Calculated properties

Compound; Space group; System; Functional; Remark; Result; experiment
HfSeTe; -; Nb_Hf in a sheet, Nb doping level: 8.33%; DFT-PBE; doubtful; work function 4.85 eV; -
(10-10)-oriented wurtzite zinc(II) sulfide surface; P6_3mc, hexagonal; 6.6 Å thick; HSE06@PBE; -; ionization potential 6.80 eV; ZnS (phase not stated): ionisation energy 7.5 eV (photothreshold)
(0001)-oriented C40 niobium disilicide surface; P6_222, hexagonal; 6.6 Å thick; DFT (LDA); -; work function 4.33 eV; NbSi2 (P6222): work function 4.34 eV
(001)-oriented B1 cadmium selenide surface; -; 14.3 Å thick; DFT (LDA); -; calculated band gap 0.00 eV; bulk CdSe (phase not stated): band gap 1.74 eV (bulk, direct)
orthorhombic platinum silicide; -; neutral V_Pt, 32-atom host supercell, Pt-rich regime; DFT-PBE; doubtful: it includes the strain energy of another functional's geometry; formation energy 1.41 eV; -
(11-20)-oriented rhombohedral AuAg3 surface; R-3m, rhombohedral; 4.3 Å thick; DFT-PBEsol; -; work function 4.64 eV; -
orthorhombic HfNbV2O8; Pmmm, orthorhombic; -; DFT (LDA); -; "density of states within about 0.4 eV of the Fermi level 0.545 states/eV per atom; spin polarisation near the Fermi level 82.20 %; largest spin moment on one atom 1.152 μB"; -
(110)-oriented chalcopyrite-type zinc tin antimonide surface; -; 6.6 Å thick; SCAN; doubtful: it includes the strain energy of another functional's geometry; surface energy 0.57 J/m²; -
rock-salt MgS; Fm-3m; (001) surface, 12.9 Å film; DFT (LDA); doubtful: it includes the strain energy of another functional's geometry; surface energy 0.59 J/m²; -
(100)-oriented tetragonal ThAgPO surface; P4/nmm, tetragonal; 7.9 Å thick; DFT-r2SCAN; -; electron affinity 3.00 eV; -
hexagonal CaMg14Nb; P-6m2, hexagonal; neutral Mg_i, 48-atom supercell, elemental reference states; DFT-PBEsol; -; formation energy 1.44 eV; -
tetragonal NdRh2Si2; I4/mmm, tetragonal; -; MACE-MPA-0 (machine-learned potential); -; volume 17.3 Å³ per atom; volume 16.74 Å³/atom (diffraction)
Au3CuSn4; C2/m; -; DFT-PBEsol; -; formation energy -0.19 eV per atom; -
orthorhombic TaW; Cmmm, orthorhombic; -; MACE-MPA-0 (machine-learned potential); -; formation energy -0.07 eV per atom; -
hexagonal TaNbN2; P-6, hexagonal; -; DFT-PBE; doubtful; density of states within about 0.4 eV of the Fermi level 0.131 states/eV per atom; -
MnNiP; Pnma; -; DFT (LDA); -; "density of states within about 0.4 eV of the Fermi level 0.740 states/eV per atom; spin polarisation near the Fermi level -37.23 %; largest spin moment on one atom 1.704 μB"; -